First-principles data

* chalcopyrite silver gallium selenide: PET-OMAD-S+D3(BJ) (machine-learned potential) (remark: without LO-TO splitting) highest zone-center phonon frequency 248 cm⁻¹ [lab value: highest zone-centre phonon = 254.8 cm⁻¹ (Raman scattering)]
* MgTiRuIr (F-43m): GGA-PBEsol (remark: without LO-TO splitting) highest zone-center phonon frequency 349 cm⁻¹
* 2H-tungsten diselenide, pressure: 1.5 GPa: r2SCAN+D3(BJ) (remark: without LO-TO splitting) highest zone-center phonon frequency 314 cm⁻¹ [lab value: WSe2 (P63/mmc) at ambient pressure: highest zone-centre phonon = 310 cm⁻¹ (resonant Raman scattering)]
* PbIn2CdO6 (R-3): PET-MAD-S 1.6 (machine-learned potential) (remark: without LO-TO splitting) highest zone-center phonon frequency 614 cm⁻¹
* NbLaBa2O6 (C2/m): LC-ωPBE (remark: without LO-TO splitting) highest zone-center phonon frequency 806 cm⁻¹
* anticotunnite lithium oxide, ε_[010] = +0.5%, uniaxial: GGA-PBEsol (remark: without LO-TO splitting) highest zone-center phonon frequency 666 cm⁻¹ [lab value: unstrained Li2O (antifluorite, Fm-3m): highest zone-centre phonon = 520 cm⁻¹ (powder, Raman spectroscopy)]
* ordered Ba2Zn0.5Cd0.5 (Cmmm), (001) biaxial strain, ε = -1.5%: GGA-PBEsol (remark: without LO-TO splitting) highest zone-center phonon frequency 103 cm⁻¹
* ordered Si0.5Ge0.1Sn0.4 (R3m), pressure: 4 GPa: r²SCAN (remark: without LO-TO splitting) highest zone-center phonon frequency 485 cm⁻¹
* CaRu2P2 (I4/mmm), on the lattice of CaCo2P2: GGA-PBEsol (remark: without LO-TO splitting) highest zone-center phonon frequency 476 cm⁻¹
* CuZr2As3 (P-4m2): PET-OMat-S (machine-learned potential) (remark: without LO-TO splitting) highest zone-center phonon frequency 227 cm⁻¹
* PbThRb2SeS3 (Pm), in the K2ThPbSeS3 lattice: GGA-PBEsol (remark: without LO-TO splitting) highest zone-center phonon frequency 280 cm⁻¹
* CrGeS2 (R-3m): MACE-MPA-0 (machine-learned potential) (remark: not the ground state; without LO-TO splitting) highest zone-center phonon frequency 350 cm⁻¹
* Tl2SrP2 (P6_3/mmc): GGA-PBEsol (remark: without LO-TO splitting) highest zone-center phonon frequency 243 cm⁻¹
* Ni2Pt7 (P-31m), pressure: 7.5 GPa: GGA-PBEsol (remark: without LO-TO splitting) highest zone-center phonon frequency 230 cm⁻¹
* Nb2TiCN2 (Amm2): PET-OMat-S (machine-learned potential) (remark: without LO-TO splitting) highest zone-center phonon frequency 585 cm⁻¹
* Cu5Co (P4/mmm), in the CoPt5 lattice: GGA-PBEsol (remark: without LO-TO splitting) highest zone-center phonon frequency 147 cm⁻¹
* Pb5SrS6 (C2/m), pressure: 1.5 GPa: r²SCAN (remark: without LO-TO splitting) highest zone-center phonon frequency 245 cm⁻¹
* A15 AuV3, (110) biaxial strain, ε = +1.6%: r²SCAN (remark: without LO-TO splitting) highest zone-center phonon frequency 238 cm⁻¹
* CdHgSeTe (R3m): GGA-PBEsol (remark: without LO-TO splitting) highest zone-center phonon frequency 160 cm⁻¹
* Al3Pt2Sc (P6/mmm), in the YPt2Al3 lattice: r²SCAN (remark: without LO-TO splitting) highest zone-center phonon frequency 472 cm⁻¹
* ZrTa3Si4Te4 (I4mm): r2SCAN+D3(BJ) (remark: without LO-TO splitting) highest zone-center phonon frequency 433 cm⁻¹
* delafossite copper gallium oxide, (10-10) biaxial strain, ε = -0.5%: DFT-LDA (remark: without LO-TO splitting) highest zone-center phonon frequency 749 cm⁻¹ [lab value: unstrained CuGaO2 (rhombohedral delafossite, R-3m): highest zone-centre phonon = 729 cm⁻¹ (Raman spectroscopy)]
* Y2ZnGa (P4/mmm): GGA-PBEsol (remark: without LO-TO splitting) highest zone-center phonon frequency 157 cm⁻¹
* ZnCd3Se3Te (Pm): PET-MAD-S 1.6 (machine-learned potential) (remark: without LO-TO splitting) highest zone-center phonon frequency 206 cm⁻¹